Computed values

TiMoAl (space group P63/mmc), on the lattice of TiNbAl / MS2 / DOS near EF (about ±0.2 eV) 0.571 states/eV per atom
TaMoRhPt (space group Pmmm, No. 47) / WC / volume per atom 15 Å³ per atom
Pd5Sn (space group R32, No. 155) / r2SCAN / formation enthalpy -0.3 eV per atom
CuAgN2C2O2 (space group C2/m, No. 12) / SCAN+rVV10 / volume per atom 14 Å³ per atom
InPO2S2 (space group P1), on the lattice of GaPO2S2 / DD-RSH-CAM / calculated lowest direct bandgap 5.146 eV
LaNiPtGa (space group R3m, No. 160) / HSE06 / formation enthalpy -0.9 eV per atom
HgPbSe2 (space group Cm), at 4 GPa / HSE06 / calculated band gap 1.2 eV
RbYSTe (space group R3m, No. 160), lattice fixed to that of CsYSTe / HISS / calculated lowest direct bandgap 2.784 eV
Ca2MgSbBi (space group Cmc2_1, No. 36) / MS-B86bl (remark: doubtful: it includes the strain energy of another functional's geometry) / formation enthalpy -0.8 eV per atom
CdZnGeSe4 (space group I-4, No. 82), uniaxial [100] strain of -2.4% / PBEsol (remark: without LO-TO splitting) / maximum zone-center phonon frequency (no LO-TO splitting) 278 cm-1
BaSrFe2Rh2P4 (space group C222, No. 21) / r2SCAN / formation enthalpy -0.9 eV per atom
GeSe2 (space group P3121) / HSE06 / formation enthalpy -0.2 eV per atom [measured: GeSe2 (P21/c): formation enthalpy = -102 kJ/mol (by combustion calorimetry in fluorine)]
SbAs3O4F4 (space group P1, No. 1) / r2SCAN50 (remark: doubtful: it includes the strain energy of another functional's geometry) / ΔH_mix relative to AsOF (P21) and SbOF (P21) -7.295 meV/atom
NbPtSi2 (space group P4/nmm, No. 129) / HSE06 / formation enthalpy -0.6 eV per atom
KIF2 (space group P6_3/mmc, No. 194), (10-10) biaxial strain, ε∥ = +3%, ε⊥ = 0 / LDA+SOC / lowest q = 0 optical phonon frequency ν_opt (minus sign if imaginary) -30.88 cm-1
ScInN2 (space group Pmmn) / r2SCAN / largest N–ligand distance in the first coordination shell 2.338 Å
Sr2CaSbBr3 (space group P4/mmm, No. 123) / r2SCAN / average high-frequency dielectric constant 4.335 / long-wavelength index of refraction (isotropic average) 2.082
GeSi5C6 (space group Pmm2, No. 25) / PBEsol / volume per atom 11 Å³ per atom
Ti3Cu4 (space group I4/mmm), +1% uniaxial strain along [001], other dimensions held / PBEsol (remark: without LO-TO splitting) / maximum zone-center phonon frequency (no LO-TO splitting) 316 cm-1
Cu2GeSTe2 (space group Imm2, No. 44), uniaxial [001] strain of +3% / r2SCAN / unit-cell edge length a 4.123 Å / lattice constant b 12.16 Å / c lattice constant 5.734 Å / crystallographic density Dx 5.625 g/cm3 / nearest-neighbor distance averaged over all atoms 2.393 Å / d_min(Cu–first shell) 2.269 Å
Ta3Nb5Pt2 (space group Amm2, No. 38) / HISS / DOS near EF (about ±0.2 eV) 0.785 states/eV per atom
Zr5Zn (space group P-62m, No. 189) / PBEsol (remark: without LO-TO splitting) / maximum zone-center phonon frequency (no LO-TO splitting) 191 cm-1
Co3NCl2I (space group Pm, No. 6) / PBEsol+SOC / calculated band gap 0.0 eV
TiPtSi (space group F-43m, No. 216), (001) biaxial strain, ε = -0.5% / HSE06 / calculated band gap 1.6 eV
Sc2Ti4O11 (space group C2/m, No. 12) / r2SCAN / formation enthalpy -3.4 eV per atom
NaGaSiO4 (space group I-4) / LDA / GH 22.34 GPa / VRH Young's modulus 58.52 GPa / elastic constant C11 101.9 GPa / elastic constant C12 41.88 GPa / elastic constant C13 44.01 GPa
Ge3SeTe2 (space group C2/c, No. 15) / r2SCAN (remark: doubtful: the gap is so narrow that the bands may be inverted) / hole eff. mass (directional harmonic avg.) 0.020 m_e
breithauptite (NiSb) (space group P63/mmc) / r2SCAN (remark: without LO-TO splitting) / maximum zone-center phonon frequency (no LO-TO splitting) 258 cm-1
Ca2Os2Ge2C (space group C2/m) / r2SCAN / lowest q = 0 optical phonon frequency ν_opt (minus sign if imaginary) 105.0 cm-1
ScMnGe (space group P-62m, No. 189) / HSE06 / formation enthalpy -0.7 eV per atom
AlScGe2O7 (space group C2, No. 5) / r2SCAN0 / calculated lowest direct bandgap 7.143 eV
B1 ZnS / SevenNet-0 (machine-learned potential) / maximum zone-centre phonon frequency ω_max of the modelled cell 208.7 cm-1